crystal	symmetry	case	functional	remark	result	observed
Ga9 S3 Se5 Te1	P31m, no. 157	pair arrangement: intermediate	BEEF-vdW	doubtful: it includes the strain energy of another functional's geometry	interaction energy of the pair (negative for attraction) -0.067 eV	-
rubidium aluminate (RbAlO2)	I-42d, no. 122	(110) surface plane, film 15.8 angstroms in thickness	DFT-LDA	-	computed smallest direct gap 2.961 eV	-
Hf8 Sn1	I4/mmm, no. 139	(100) surface plane, film 4.7 angstroms in thickness	r2SCAN meta-GGA	doubtful	density of states within about 0.2 eV of the Fermi level 1.004 states/eV per atom	-
Ge2 Rh5 Si1	Pbam, no. 55	(100) surface plane, film 10.7 angstroms in thickness	r2SCAN+D3(BJ)	-	density of states within about 0.2 eV of the Fermi level 0.643 states/eV per atom	-
As2 Ga3 In1 P2	R3m, no. 160	neutral interstitial As, 48-atom supercell, referenced to the pure elements	HSE06 hybrid DFT	doubtful: it includes the strain energy of another functional's geometry	formation energy 3.51 eV	-
Ge1 Ni6 Zn2	P-62m, no. 189	(10-10) surface plane, film 17.6 angstroms in thickness	r2SCAN+rVV10	-	work function 4.92 eV	-
Ag2 Na1 Se2 Tl1	P-3m1, no. 164	(11-20) surface plane, film 6.7 angstroms in thickness	MS1	doubtful: it includes the strain energy of another functional's geometry	surface energy 0.36 J/m2	-
As1 Ir1 Zr1	Imm2, no. 44	(100) surface plane, film 8.3 angstroms in thickness	mBEEF	-	work function 4.43 eV	-
zinc germanium arsenide (ZnGeAs2)	P-4m2, no. 115	Sn atom occupying a Ge lattice site, 1/8 substitution	r2SCAN meta-GGA	-	density of states within about 0.4 eV of the Fermi level 0.050 states/eV per atom	-
rutile GeO2	P42/mnm	Nb substituting for Ge, 1 in 16	GGA-PBEsol	-	computed widest gap near the Fermi level 1.641 eV; computed gap between filled and empty levels 0.000 eV	undoped GeO2 (rutile, P42/mnm): band gap 4.68 eV (10 K, optical absorption)
Cu1 La1 O3	Imma, no. 74	neutral interstitial O, 40-atom supercell, referenced to the pure elements	r2SCAN meta-GGA	-	formation energy 4.55 eV	-
InGa3Se4	Cm	-	HSE06+D3	-	computed band gap 1.66 eV	-
As6 Co1 Pd1	C2/m, no. 12	-	DFT-LDA	-	density of states within about 0.4 eV of the Fermi level 0.429 states/eV per atom	-
YbPdTl	P31m	Hf substituting for Yb, 1 in 9	GGA-PBEsol	doubtful: the average over energy may be far from the value at the Fermi level itself, and can even change the other way	density of states within about 0.4 eV of the Fermi level 3.591 states/eV per atom	-
Mo3Ge2Si4	I4/mmm	-	r2SCAN meta-GGA	-	density of states within about 0.4 eV of the Fermi level 0.128 states/eV per atom	-
Ir5 Mg1 W4	P4/mmm, no. 123	(110) surface plane, film 7.9 angstroms in thickness	HISS	-	work function 4.95 eV	-
Na2IrO4	C2/m	(001) surface, 5.2 Å film	r2SCAN meta-GGA	-	work function 4.55 eV	-
Al5 Co1 Cu1	R3m, no. 160	(11-20) surface plane, film 4.2 angstroms in thickness	GGA-PBEsol	doubtful	magnetic moment 0.15 μB/atom	-
Ag1 Pd3 Te1	P21/m, no. 11	(010) surface plane, film 4.7 angstroms in thickness	r2SCAN meta-GGA	-	work function 4.43 eV	-
Ga2 S1 Se2	Cm, no. 8	(010) surface plane, film 11.3 angstroms in thickness	rSCAN	doubtful: it includes the strain energy of another functional's geometry	surface energy 0.32 J/m2	-
Hf1 In1 Pd2	P4/mmm, no. 123	neutral Pd vacancy, 32-atom supercell, referenced to the pure elements	r2SCAN meta-GGA	-	formation energy 1.75 eV	-
S2 Se1 Te1 W2	Cm, no. 8	-	HSE06+D3	-	lattice constant a 27.04 Å; lattice constant b 3.259 Å; lattice constant c 5.619 Å; density 8.746 g/cm³; mean distance to the nearest neighbour 2.463 Å; β of the conventional cell 101.7 °	-
Cr2 Ge1 Mn1 Se6	R3, no. 146	neutral Xe interstitial, 30-atom supercell, referenced to the pure elements	r2SCAN meta-GGA	-	formation energy 4.68 eV	-
iron monoaluminide (FeAl)	Imma, no. 74	(001) surface plane, film 12.3 angstroms in thickness	HSE06 hybrid DFT	doubtful: the cells may be in different spin or electronic states, so their differences needn't come from the stated change	work function 4.36 eV	-
alpha-UH2O4	-	Np atom occupying a U lattice site, 1/8 substitution	r2SCAN meta-GGA	-	net spin moment of the cell 1.001 μB; largest spin moment on one atom 1.133 μB	-
Bi1 Co1 Cu1 Sn1	P3m1, no. 156	(11-20) surface plane, film 8.1 angstroms in thickness	HSE06 hybrid DFT	-	computed band gap 0.00 eV	-
Ir1 N1 Zr3	Cmcm, no. 63	-	r2SCAN meta-GGA	-	lattice constant a 3.328 Å; lattice constant b 11.51 Å; lattice constant c 8.854 Å	-
Hf1 Mg1 O6 V2	R3, no. 146	neutral O vacancy (site 1 of 2), simulation box of 40 atoms	r2SCAN meta-GGA	-	net spin moment of the cell 16 μB; largest spin moment on one atom 1.765 μB	-
Ba2 Cr1 F1 O3	P4/nmm, no. 129	neutral Ba vacancy (next to 5 F and 4 O), simulation box of 28 atoms	LDA+U	-	net spin moment of the cell 10 μB; largest spin moment on one atom 2.734 μB	-
Cl6 K1 Rb2 Ti1	R-3, no. 148	-	HSE06 hybrid DFT	-	computed band gap 2.80 eV	-
Ag1 Au2 Ba1 Ga1	I-4m2, no. 119	(100) surface plane, film 8.9 angstroms in thickness	GGA-PBEsol	doubtful	density of states within about 0.2 eV of the Fermi level 0.445 states/eV per atom	-
Br3 Fe1 Tl1	Pnma, no. 62	(001) surface plane, film 22.6 angstroms in thickness	DFT-LDA	-	density of states within about 0.2 eV of the Fermi level 1.394 states/eV per atom; spin polarisation near the Fermi level -100 %; largest spin moment on one atom 3.329 μB	-